DFT results

We ran the RPA on formation and cohesion (on r2SCAN's orbitals) on AuCu3-type Tl3Y and found that its RPA atomization energy per atom is 3.00 eV per atom and its compound formation energy from RPA total energies is -0.27 eV per atom.
We ran r2SCAN+rVV10 on the (102) surface of Cd2OTe (I-42d) and found that its valence band maximum below the vacuum level is 5.44 eV.
We ran r²SCAN on Zn2BiNa3O6 (C2/m) and found that its V/N is 11.6 Å3/atom.
We ran r²SCAN on Al2Fe3Th (Cmmm) and found that its shear modulus μ is 66 GPa and its Young modulus is 165 GPa.
We ran r²SCAN on Co2C (Pnnm) and found that its highest magnetic moment on any atom is 0.69 Bohr magnetons, its magnetic polarization J is 0.00 T, its unsigned degree of spin polarisation at EF is 0.00 % and its magnetic energy difference ΔE = E_other − EFM (lowest-energy other order) is -19 meV per magnetic atom.
Experimentally, BaF2 (Fm-3m) has a volume of 19.86 Å³/atom (diffraction). We ran r²SCAN on cubic barium fluoride and found that its V/N is 19.8 Å3/atom.
When HgRbAs (P63/mmc) is calculated with the relaxation of a second structure type (r2SCAN+rVV10), the calculated Eg^KS(half-Heusler) − Eg^KS(initial phase) is 0.00 eV and the volume change on transformation to the half-Heusler structure is -1.5 %.
When AlTa3C (Cmcm) is calculated with r²SCAN, the enthalpy of formation is -0.52 eV per atom.
We ran PBEsol on PdMn2B (Cmcm) and found that its compression modulus is 206 GPa.
When Ag2CsCl3 (Immm) is calculated with r2SCAN+rVV10, the shear modulus μ is 9 GPa and the Young modulus is 23 GPa.
We ran r²SCAN on alpha-FeC2O4·2H2O and found that its shear modulus μ is 13 GPa and its Young modulus is 33 GPa.
We ran r2SCAN+rVV10 on the (100) surface of RuPS (P213) and found that its WF is 4.78 eV.
We ran PBEsol+DMFT at 600 K with a fixed double counting, paramagnetic on Co2Zr8N (C2/m) and found that its paramagnetic DMFT band gap is 0.0 eV, its correlation-induced mass enhancement calculated with DMFT is 1.05, its DMFT electronic specific heat coefficient per formula unit is 29.4 mJ/(mol K²), its largest unscreened (instantaneous) local moment along one axis within DMFT is 1.43 Bohr magnetons and its largest screened local moment along one axis from paramagnetic DMFT is 0.11 Bohr magnetons.
We ran HSE06 on half-Heusler RuVSb and found that its calculated band gap is 1.16 eV.
When Fe7Mn6 (R-3m) is calculated with PBEsol+DMFT at 600 K with a fixed double counting, paramagnetic, the paramagnetic DMFT band gap is 0.0 eV, the largest unscreened (instantaneous) local moment along one axis within DMFT is 3.74 Bohr magnetons and the largest screened local moment along one axis from paramagnetic DMFT is 3.58 Bohr magnetons.
We ran r²SCAN on LiBaPO4 (lithium barium phosphate) (P63) and found that its ρ is 4.03 g cm⁻³, its energy relative to competing phases is 8 meV/atom and its cohesion energy is 5.55 eV per atom.